Task: estimate the PBEsol result for hcp Al in P63/mmc (remark: without LO-TO splitting).
Answer: highest phonon wavenumber at q = 0 (without LO–TO splitting) 320 1/cm

Q: What does LDA give for alpha-WB (biaxially strained by -2% in the (001) plane)?
A: The a-axis length is 3.039 Å, the c lattice constant is 17.09 Å, the volumetric mass density is 16.39 g/cm3, the average nearest-neighbor distance is 2.052 Å, the shortest B–neighbor distance in the first coordination shell is 1.842 Å and the maximum first-shell bond length around boron is 1.842 Å.
Measurements on unstrained WB (α, MoB type, I41/amd) find a = 3.115, c = 16.93 Å. Measurements on unstrained WB (α, tetragonal, I41/amd) find a density of 16 g/cm³ (theoretical density).

Q: What does PBE give for Ni$_{2}$Ag$_{3}$Cu$_{2}$Ga in No. 47 (biaxially strained by -2% in the (001) plane) (remark: doubtful)?
A: The mean in-plane normal stress in the tension-positive convention is -2.087 GPa.

Q: What does PBE+D3(BJ) give for ordered W$_{0.5}$Mo$_{0.5}$S$_{1.75}$Se$_{0.25}$ in No. 6?
A: The shortest Se–neighbor distance in the first coordination shell is 2.518 Å and the maximum first-shell bond length around selenium is 2.524 Å.

Task: estimate the HSE06@PBE result for In6Ga6TeS2Se9 in P31m (+3.6% biaxial strain in the (0001) plane) (remark: doubtful: the gap is so narrow that the bands may be crossed or inverted).
Answer: calculated E$_{g}$ (direct) 0.172 eV

Task: estimate the PBEsol result for TiNbSi2 in R-3m.
Answer: DOS within ~0.2 eV of E$_{F}$ 0.589 states/eV per atom, Fermi velocity averaged over the Fermi surface 3.587 10⁵ m/s, intraband plasma frequency ω$_{p}$ (isotropic average) 3.742 eV, intraband plasma frequency ω$_{p}$ (E ∥ ab) 4.023 eV, bare c-axis plasma frequency ω$_{p}$,c 3.104 eV and directionally averaged resistivity–mean free path product 13.80 10⁻¹⁶ Ω m²

Q: What does MACE-MPA-0 (machine-learned potential) give for Co$_{2}$Ni$_{2}$Cu$_{4}$Al$_{7}$ in No. 156?
A: The lowest optical phonon frequency at Γ (imaginary shown as negative) is 65.38 1/cm.

Q: What does PBEsol+D3(BJ) give for CdZn$_{2}$S$_{2}$Se in No. 156?
A: The electron effective mass m* is 0.13 mₑ.

Task: estimate the optB88-vdW result for TaSbO$_{5}$ in No. 107 (remark: doubtful).
Answer: harmonic average of the effective mass of holes over crystal directions 1.581 mₑ

Task: estimate the r2SCAN result for K$_{2}$PtBr$_{4}$ in No. 123.
Answer: cell volume per atom 34.0 A^3/atom

Q: What does PET-OMat-S (machine-learned potential) give for La$_{2}$FeAlO$_{6}$ in No. 148 (biaxially strained by -0.8% in the (0001) plane)?
A: The E(ε) − E(0) is 1.357 meV/atom and the mean in-plane normal stress in the tension-positive convention is -2.299 GPa.

Task: estimate the PBEsol result for SrO in No. 194 (remark: doubtful).
Answer: calculated band-gap energy 2.95 eV
As measured, SrO (rocksalt, Fm-3m) has a band gap of 6.1 eV (powder, O K-edge XES and XAS).

Q: What does HSE06@PBE give for InLi$_{3}$H$_{8}$N$_{4}$ in No. 82?
A: The calculated band-gap energy is 2.08 eV.

Q: What does PBE+U give for Cd$_{2}$FePO$_{6}$ in No. 36?
A: The ΔH$_{f}$ is -1.93 eV per atom.

Task: estimate the HSEsol result for ordered CdSe$_{0.5}$Te$_{0.5}$ in No. 160.
Answer: calculated E$_{g}$ (direct) 0.860 eV

Task: estimate the LDA result for PbCdSe$_{2}$ in No. 187 (remark: doubtful: it includes the strain energy of another functional's geometry).
Answer: ΔH$_{f}$ -0.23 eV per atom

Q: What does vdW-DF-C09 give for GaBAs$_{2}$ in No. 160?
A: The ΔH$_{f}$ is 0.02 eV per atom.

Q: What does HSE06 give for a sheet of GeSe?
A: The calculated band-gap energy is 1.54 eV.

Task: estimate the PBE+D3(BJ) result for HfTe2 in P-3m1.
Answer: volumetric mass density 8.408 g/cm3, average nearest-neighbor distance 2.870 Å, a-axis length 3.883 Å, c lattice constant 6.559 Å and mean Te-site bond distance (CN = 3) 2.870 Å
As measured, it has a = 3.95, c = 6.69 Å (1T).

Q: What does MACE-MPA-0+D3(BJ) (machine-learned potential) give for Ta$_{2}$O$_{5}$ in No. 65?
A: The E − E(I4/mmm) is -172.9 meV/atom.

Q: What does HSE06 give for a freestanding sheet of ordered InGa$_{0.5}$Al$_{0.5}$Se$_{3}$ (+1.5% in-plane biaxial strain)?
A: The VBM depth below vacuum is 6.02 eV.

Q: What does MACE-MPA-0 (machine-learned potential) give for Pb2TiNbO6 in P4/mmm?
A: The cell volume per atom is 13.3 A^3/atom.

Task: estimate the SCAN result for SnGe3Se3Te in Pm (+3.6% shear strain between [100] and [010]).
Answer: calculated band-gap energy 0.35 eV

Task: estimate the PBE result for Sc4InN5 in R-3m (-1.6% biaxial strain in the (0001) plane).
Answer: relative change in the (0001) interplanar spacing 0.745 %